Q: What does PBE give for YCr2Ge in Ama2, No. 40?
A: The lattice constant a is 16.86 Å, the lattice constant b is 9.096 Å and the lattice constant c is 5.256 Å.

Q: What does r2SCAN give for ordered CoSi0.5Ge0.5 in P4/mmm, No. 123 (+2% uniaxial strain along [110], other dimensions held)?
A: The net moment is 0.46 μB per atom.

Q: What does PBEsol give for Zr2FePt3 in R-3m (remark: doubtful)?
A: The net moment is 0.30 μB per atom.

Task: estimate the PBE result for ordered In0.25Ga0.75N in P-6m2, No. 187.
Answer: density 6.234 g/cm³, mean distance to the nearest neighbour 2.014 Å, lattice constant a 3.488 Å, lattice constant c 9.608 Å and mean distance from the Ga site to its first shell of neighbours 2.081 Å

Q: What does PBEsol give for KAgGeS3 in P21?
A: The theoretical band gap is 1.90 eV.

Q: What does MACE-MPA-0 (machine-learned potential) give for LiBiHf2O6 in P4/mmm, No. 123 (remark: without LO-TO splitting)?
A: The top optical phonon is 792 cm⁻¹.

Q: What does LDA give for Ni2H in R-3m, No. 166 (no spin)?
A: The volume is 7.4 Å³ per atom.

Task: estimate the PBE+U result for Gd2Ni3In9 in Cmcm, No. 63.
Answer: energy of formation -0.24 eV per atom

Task: estimate the r2SCAN result for Mg3ZnO4 in Pm-3m (+1.5% shear strain between [001] and [110]).
Answer: lowest optical phonon at the zone centre (negative if imaginary) 190.2 cm⁻¹, mean electronic relative permittivity 3.435 and long-wavelength refractive index (mean over directions) 1.853

Q: What does LDA give for RbCsMg2F6 in P4/mmm, No. 123?
A: The mean electron mass is 0.44 electron masses.

Task: estimate the PET-MAD-S 1.6 (machine-learned potential) result for HfPd4AuZn2 in R-3m, No. 166.
Answer: energy of formation -0.54 eV per atom

Task: estimate the PET-OMAD-S (machine-learned potential) result for half-Heusler MgCuSn.
Answer: shear modulus (Hill average) 36.54 GPa, Young's modulus (Hill average) 92.86 GPa, elastic constant C11 113.9 GPa, elastic constant C12 44.28 GPa, elastic constant C44 37.75 GPa and Poisson's ratio (Hill average) 0.271

Task: estimate the PBEsol result for NbFeP in F-43m, No. 216 (remark: doubtful).
Answer: mean electronic relative permittivity 22.00 and long-wavelength refractive index (mean over directions) 4.690

Q: What does r2SCAN give for Pb3Si5 in Amm2, No. 38 (+1.2% shear strain between [001] and [010])?
A: The density of states within about 0.2 eV of the Fermi level is 0.178 states/eV per atom, the energy relative to the unstrained cell is 0.365 meV/atom and the shear stress is 0.358 GPa.

Q: What does SevenNet-l3i5 (machine-learned potential) give for Pb2ZrSnO6 in P4/mmm?
A: The volume is 14.5 Å³ per atom.

Task: estimate the r2SCAN result for O3-LiCoO2.
Answer: shear modulus (Hill average) 102.3 GPa, Young's modulus (Hill average) 254.2 GPa, elastic constant C11 400.5 GPa, elastic constant C12 109.2 GPa and elastic constant C13 68.11 GPa
As measured, it has a shear modulus of 80 GPa (pulse-echo ultrasound) and a Young's modulus of 198 GPa (pulse-echo ultrasound).

Q: What does PW91 give for GeHf2O6 in C222, No. 21 (+2% biaxial strain in the (100) plane, other dimensions held)?
A: The mean electron mass is 0.71 electron masses.

Task: estimate the PET-MAD-S 1.6 (machine-learned potential) result for HfCd2 in P63/mmc (+2% biaxial strain in the (0001) plane).
Answer: volume 21.2 Å³ per atom

Q: What does rev-vdW-DF2 give for FeSe in Cmme, No. 67 (+1.2% biaxial strain in the (001) plane)?
A: The density of states within about 0.4 eV of the Fermi level is 0.652 states/eV per atom, the largest spin moment on one atom is 1.424 μB, the energy relative to the unstrained cell is 1.639 meV/atom and the mean in-plane stress, positive in tension is 1.201 GPa.

Q: What does PBE give for VN in Fm-3m, No. 225 (on the lattice of NbN)?
A: The density of states within about 0.2 eV of the Fermi level is 1.306 states/eV per atom, the spin polarisation near the Fermi level is 56.75 % and the largest spin moment on one atom is 1.089 μB.

Q: What does rev-vdW-DF2 give for WMo3Se4Te4 in Pm (+1.5% biaxial strain in the (001) plane)?
A: The longest distance from W to its first shell of neighbours is 2.738 Å and the strain normal to the (001) plane is -0.769 %.

Q: What does PET-MAD-S 1.6 (machine-learned potential) give for YAl2InN4 in Cmmm, No. 65 (remark: without LO-TO splitting)?
A: The top optical phonon is 749 cm⁻¹.

Q: What does PBE give for ordered In0.5Al1.5O3 in R3, No. 146?
A: The hole mass (harmonic mean over directions) is 2.255 m_e, the shear modulus (Hill average) is 108.4 GPa, the Young's modulus (Hill average) is 275.4 GPa, the elastic constant C11 is 384.7 GPa and the elastic constant C12 is 151.0 GPa.

Q: What does rev-vdW-DF2 give for TiW in P21/m (remark: without LO-TO splitting)?
A: The top optical phonon is 257 cm⁻¹.

Q: What does GFN1-xTB (tight binding) give for SnSi2 in C2/m, No. 12 (-1% uniaxial strain along [001])?
A: The volume is 23.6 Å³ per atom.

Task: estimate the HSE06@PBE result for ordered W0.75Mo0.25Se2 in P-6m2, No. 187.
Answer: theoretical smallest direct gap 1.899 eV

Task: estimate the MACE-MPA-0 (machine-learned potential) result for Y5Si3C in P63/mcm, No. 193.
Answer: volume 22.0 Å³ per atom

Q: What does PET-OMat-S (machine-learned potential) give for ZrGe3O8 in C222, No. 21 (+0.5% biaxial strain in the (001) plane)?
A: The volume is 11.8 Å³ per atom.

Q: What does PBEsol give for α-NaVO3 (+1% biaxial strain in the (100) plane)?
A: The energy relative to the unstrained cell is 0.324 meV/atom and the mean in-plane stress, positive in tension is 0.547 GPa.

Task: estimate the PBE+D3(BJ) result for 1T'-MoTe2 (+3% biaxial strain in the (001) plane, other dimensions held).
Answer: mean distance to the nearest neighbour 2.743 Å, shortest distance from Te to its first shell of neighbours 2.704 Å and longest distance from Te to its first shell of neighbours 2.857 Å

Q: What does PBE give for Ca2TaTiO6 in Fm-3m?
A: The density of states at the Fermi level is 0.207 states/eV per atom.

Q: What does PET-MAD-S 1.6 (machine-learned potential) give for Sn2Pb3Se4Te in I4mm, No. 107?
A: The volume is 30.2 Å³ per atom.